First-principles data

1. ZrSiN₂O in Cc: GGA-PBE V/N 15.6 Å^3/atom
2. Ca₂PbO₄ in Pbam: GGA-PBEsol V/N 13.7 Å^3/atom; vs observed: volume = 13.73 Å³/atom (diffraction)